Calculations on intermetallic TiAgIn [F-43m] with r2SCAN yield a shear modulus of 37 GPa and a Young's modulus of 98 GPa.

With r2SCAN, we obtain for the zirconium tin oxide Zr3SnO8 [P-43m] a shear modulus of 45 GPa and a Young's modulus of 126 GPa.

Calculations on K6LiCoTa4O12F6 [P-3m1] with r2SCAN+rVV10 yield a shear modulus of 70 GPa and a Young's modulus of 176 GPa.

With r2SCAN+U, we obtain for the lithium nickel tantalum oxide Li3Ni3TaO7 [R3] a shear modulus of 88 GPa and a Young's modulus of 220 GPa.

Calculations on Ni3Ga5Ge [P3m1] with r2SCAN yield a shear modulus of 43 GPa and a Young's modulus of 115 GPa.

Calculations on the niobium cobalt boride NbCoB4 [Cmmm] with PBEsol yield a shear modulus of 158 GPa and a Young's modulus of 402 GPa.

With PBEsol, we obtain for Ti6CoBi2 [P-62m] a shear modulus of 61 GPa and a Young's modulus of 155 GPa.

Calculations on Cu2MgTi2Ta2O12 [Pnnn] with r2SCAN+U yield a shear modulus of 117 GPa and a Young's modulus of 299 GPa.

Calculations on the calcium magnesium tin oxide CaMgSnO4 [P21/c] with r2SCAN yield a shear modulus of 89 GPa and a Young's modulus of 224 GPa.

With PBEsol, we obtain for ScHfB4 [C2/m] a shear modulus of 234 GPa and a Young's modulus of 525 GPa.

With r2SCAN, we obtain for Au7InGa3Rh3O14 [P-3] a shear modulus of 50 GPa and a Young's modulus of 137 GPa.

With r2SCAN+rVV10, we obtain for stannic selenide [R-3m] a shear modulus of 18 GPa and a Young's modulus of 46 GPa.

With r2SCAN+rVV10, we obtain for LaY3Rh3PtSbTe3 [Amm2] a shear modulus of 45 GPa and a Young's modulus of 117 GPa.

With r2SCAN, we obtain for the calcium tantalum nitride Ca6Ta7N14 [P63/m] a shear modulus of 111 GPa and a Young's modulus of 281 GPa.

With r2SCAN, we obtain for HfTi4N5 [I4/m] a shear modulus of 183 GPa and a Young's modulus of 452 GPa. In the lab, Ti0.8Hf0.2N (alloy, Fm-3m) shows a Young's modulus of 447 GPa (film, Berkovich nanoindentation).

Calculations on the palladium platinum sulfide PdPt4S5 [P42/mmc] with r2SCAN yield a shear modulus of 32 GPa and a Young's modulus of 90 GPa.

Calculations on Sc4SbTe3 [Pm-3m] with r2SCAN+rVV10 yield a shear modulus of 38 GPa and a Young's modulus of 96 GPa.

Calculations on ZrSnO3 [R3m] with r2SCAN yield a shear modulus of 47 GPa and a Young's modulus of 125 GPa.

Calculations on GaVO4 [Cmcm] with r2SCAN yield a shear modulus of 64 GPa and a Young's modulus of 160 GPa.

Calculations on the zirconium tantalum carbide ZrTa2C2 [Immm] with r2SCAN yield a shear modulus of 143 GPa and a Young's modulus of 352 GPa.

Calculations on Cr4Ti5GeO18 [P-1] with r2SCAN+U yield a shear modulus of 109 GPa and a Young's modulus of 280 GPa.

With r2SCAN, we obtain for ordered Hf0.25Zr1.75O3S [P21] a shear modulus of 89 GPa and a Young's modulus of 226 GPa.

Calculations on intermetallic Li2Ir [P6/mmm] with PBEsol yield a shear modulus of 41 GPa and a Young's modulus of 106 GPa.

With PBEsol, we obtain for Ti2CoRu2IrAl2 [R3m] a shear modulus of 134 GPa and a Young's modulus of 337 GPa.